Q: What does r2SCAN shifted to the HSE06 gap give for orthorhombic Ba6Bi2O18Te3 (space group Immm, orthorhombic)?
A: The index of refraction along a at a wavelength of 589 nm is 2.14, the index of refraction along b at a wavelength of 589 nm is 2.13 and the refractive index along the c axis at 589 nm is 2.13.

Task: estimate the r2SCAN+rVV10 shifted to the HSE06 gap result for trigonal Cl6InNaSr (space group P-31c, trigonal).
Answer: real part of the refractive index at 589 nm with the electric field perpendicular to c 1.74 and refractive index along the c axis at 589 nm 1.72

Task: estimate the r2SCAN+rVV10 shifted to the HSE06 gap result for orthorhombic C6H4CdN2O4S3 (space group P212121, orthorhombic).
Answer: index of refraction along a at a wavelength of 589 nm 1.90, index of refraction along b at a wavelength of 589 nm 1.86 and refractive index along the c axis at 589 nm 2.06

Q: What does r2SCAN+U shifted to the HSE06 gap give for triclinic MnO7P2 (space group P-1, triclinic)?
A: The refractive index at 589 nm in a direction 30° from the b axis is 1.89, the principal refractive index at 589 nm (axis inclined 53° to c) is 1.98 and the index of refraction at 589 nm along a principal axis tilted 13° from a is 1.99.

Task: estimate the r2SCAN+U shifted to the HSE06 gap result for MnSeO3 (space group P21/c).
Answer: index of refraction along b at a wavelength of 589 nm 1.88, index of refraction at 589 nm along a principal axis tilted 11° from a 1.89 and principal refractive index at 589 nm (axis inclined 24° to c) 1.94

Q: What does r2SCAN+rVV10 shifted to the HSE06 gap give for tetragonal Br3SbSrYb2 (space group P4/mmm, tetragonal)?
A: The real part of the refractive index at 589 nm with the electric field perpendicular to c is 2.40 and the refractive index along the c axis at 589 nm is 2.46.

Task: estimate the r2SCAN+U shifted to the HSE06 gap result for LiUO3 (space group R3c).
Answer: real part of the refractive index at 589 nm with the electric field perpendicular to c 2.10 and refractive index along the c axis at 589 nm 2.13

Task: estimate the r2SCAN shifted to the HSE06 gap result for orthorhombic F6HgNa2 (space group Pnnm, orthorhombic).
Answer: index of refraction along a at a wavelength of 589 nm 1.73, index of refraction along b at a wavelength of 589 nm 1.90 and refractive index along the c axis at 589 nm 1.84

Q: What does r2SCAN+rVV10 shifted to the HSE06 gap give for triclinic AuBrCl3Ga (space group P1, triclinic)?
A: The principal refractive index at 589 nm (axis inclined 38° to c) is 1.81, the principal refractive index at 589 nm (axis inclined 54° to c) is 1.87 and the refractive index at 589 nm in a direction 31° from the b axis is 1.98.

As measured, CdSe (P63mc) has a refractive index of 2.4491 (at 4000 nm, in the basal plane, minimum deviation in a prism). As measured, CdSe (wurtzite, P63mc) has a refractive index of 2.542 (single crystal, at 1150 nm, along c).
Task: estimate the r2SCAN+rVV10 shifted to the HSE06 gap result for CdSe (space group P63/m).
Answer: real part of the refractive index at 589 nm with the electric field perpendicular to c 2.59 and refractive index along the c axis at 589 nm 2.57

Q: What does r2SCAN shifted to the HSE06 gap give for trigonal Ag2F6Pd (space group P-31m, trigonal)?
A: The real part of the refractive index at 589 nm with the electric field perpendicular to c is 3.29 and the refractive index along the c axis at 589 nm is 3.54.

Task: estimate the r2SCAN+rVV10 shifted to the HSE06 gap result for triclinic C12H17ClN2OS (space group P-1, triclinic).
Answer: index of refraction at 589 nm along a principal axis tilted 4° from a 1.69, refractive index at 589 nm in a direction 37° from the b axis 1.77 and principal refractive index at 589 nm (axis inclined 49° to c) 1.91

Task: estimate the r2SCAN+U+rVV10 shifted to the HSE06 gap result for Cs2VBr4 (space group I4/mmm).
Answer: real part of the refractive index at 589 nm with the electric field perpendicular to c 1.79 and refractive index along the c axis at 589 nm 1.80

Task: estimate the r2SCAN shifted to the HSE06 gap+SOC result for monoclinic AgBiCa2Se4 (space group P2/m, monoclinic).
Answer: n(589 nm) nearly ⊥ ab 3.17, index of refraction along b at a wavelength of 589 nm 3.44 and index of refraction at 589 nm along a principal axis tilted 7° from a 3.51

Q: What does r2SCAN shifted to the HSE06 gap give for Cu2ZnF8 (space group P21/c)?
A: The index of refraction along b at a wavelength of 589 nm is 1.52, the index of refraction at 589 nm along a principal axis tilted 35° from a is 1.98 and the principal refractive index at 589 nm (axis inclined 54° to c) is 2.02.

Q: What does r2SCAN shifted to the HSE06 gap give for PrPS4 (space group I41/acd)?
A: The real part of the refractive index at 589 nm with the electric field perpendicular to c is 2.41 and the refractive index along the c axis at 589 nm is 2.45.

Q: What does r2SCAN+rVV10 shifted to the HSE06 gap give for triclinic C13H13Cl2CuN3OS (space group P-1, triclinic)?
A: The refractive index at 589 nm in a direction 41° from the b axis is 1.66, the n(589 nm) for E ⊥ bc is 1.97 and the principal refractive index at 589 nm (axis inclined 39° to c) is 2.08.

Task: estimate the r2SCAN shifted to the HSE06 gap result for trigonal CF2HoTb (space group P3m1, trigonal).
Answer: real part of the refractive index at 589 nm with the electric field perpendicular to c 3.50 and refractive index along the c axis at 589 nm 2.55

Q: What does r2SCAN shifted to the HSE06 gap give for rhombohedral Ho3Li4PmSe8 (space group R-3m, rhombohedral)?
A: The real part of the refractive index at 589 nm with the electric field perpendicular to c is 2.71 and the refractive index along the c axis at 589 nm is 2.56.

Q: What does r2SCAN+rVV10 shifted to the HSE06 gap give for orthorhombic Na3S2Se2Ta (space group Fmm2, orthorhombic)?
A: The index of refraction along a at a wavelength of 589 nm is 2.47, the index of refraction along b at a wavelength of 589 nm is 2.54 and the refractive index along the c axis at 589 nm is 2.45.

Task: estimate the r2SCAN+U shifted to the HSE06 gap result for rhombohedral Cl18K2MnNb6 (space group R-3, rhombohedral).
Answer: real part of the refractive index at 589 nm with the electric field perpendicular to c 1.95 and refractive index along the c axis at 589 nm 2.08

Q: What does r2SCAN shifted to the HSE06 gap give for tetragonal FNdTe (space group P4/nmm, tetragonal)?
A: The real part of the refractive index at 589 nm with the electric field perpendicular to c is 3.20 and the refractive index along the c axis at 589 nm is 2.90.

Task: estimate the r2SCAN shifted to the HSE06 gap result for monoclinic Ca2O7Te2 (space group Cm, monoclinic).
Answer: principal refractive index at 589 nm (axis inclined 22° to c) 1.90, index of refraction along b at a wavelength of 589 nm 1.92 and index of refraction at 589 nm along a principal axis tilted 22° from a 2.05

Q: What does r2SCAN+U shifted to the HSE06 gap give for Na2FeO3 (space group P-1)?
A: The principal refractive index at 589 nm (axis inclined 53° to c) is 2.02, the principal refractive index at 589 nm (axis inclined 43° to c) is 2.53 and the index of refraction at 589 nm along a principal axis tilted 29° from a is 2.86.